| compound | space group | case | functional | remark | result | observed |
|---|---|---|---|---|---|---|
| CaRh6As4 | R-3m | - | DFT (r2SCAN) | - | magnetization M 0.00 μ_B/atom | - |
| orthorhombic ScTh2PS4 | Pmc21 | - | DFT (r2SCAN) | - | theoretical minimum vertical gap between the valence and conduction bands 0.26 eV | - |
| tetragonal NbVO5 | P4/nmm | - | DFT (r2SCAN) | - | ρ_calc 3.96 g/cm3; E_hull (compound itself excluded from the hull) 8 meV/atom; cohesive energy Ec 6.33 eV per atom | - |
| orthorhombic Te2SO7 | Pmn21 | - | DFT-PBE | - | theoretical minimum vertical gap between the valence and conduction bands 3.31 eV | - |
| cubic Ti3Sn | Pm-3n | - | DFT (r2SCAN) | - | ρ_calc 5.96 g/cm3; E_hull (compound itself excluded from the hull) -57 meV/atom; cohesive energy Ec 4.67 eV per atom; N(EF) 0.61 per eV per atom | Ti3Sn (P63/mmc): density 6 g/cm³ |
| chalcopyrite MgGeP2 | - | - | hybrid DFT (HSE06) | - | atomic volume 22.0 Å³ per atom | - |
| orthorhombic W2CrReB4 | Pmm2 | - | DFT (r2SCAN) | - | enthalpy of formation -0.35 eV per atom | - |
| CsLiMoO4 | F-43m | - | DFT-PBE | - | theoretical minimum vertical gap between the valence and conduction bands 4.56 eV | optical gap 4.2 eV (single crystal, optical absorption edge) |
| tetragonal TmNi2B2C | I4/mmm | - | DFT-PBE | 4f moments left out | magnetization M 0.00 μ_B/atom | - |
| monoclinic AuF5 | C2/c | - | r2SCAN+rVV10 | - | ρ_calc 6.43 g/cm3; E_hull (compound itself excluded from the hull) 72 meV/atom; cohesive energy Ec 2.27 eV per atom; N(EF) 0.54 per eV per atom | - |
| monoclinic AgAsS2 | Pc | - | DFT-PBE | - | atomic volume 21.5 Å³ per atom | AgAsS2 (R-3): volume 21.44 Å³/atom (diffraction) |
| pyrochlore Y2Ti2O7 | Fd-3m | (331) slab | DFT (r2SCAN) | - | specific surface energy 1.30 J/m2 | - |
| rock salt CsI | - | - | hybrid DFT (HSE06) | - | theoretical energy band gap 4.86 eV | CsI (Pm-3m): band gap 6.1 eV (300 K, Tl-activated scintillator) |
| rhombohedral CsPF6 | R-3 | - | r2SCAN+rVV10 | - | enthalpy of formation -3.08 eV per atom | CsPF6 (Fm-3m): formation enthalpy -2379 kJ/mol (298 K) |
| monoclinic TcP2O7 | C2/c | - | a test of r2SCAN's magnetic order (no splitting calculated) | - | mean AM spin splitting at the HSE06 level 0.000 eV | - |
| rhombohedral KCo3CrS5 | R3m | - | DFT (r2SCAN) | - | largest local moment 2.77 Bohr magnetons; saturation magnetic polarisation Js 0.00 T | - |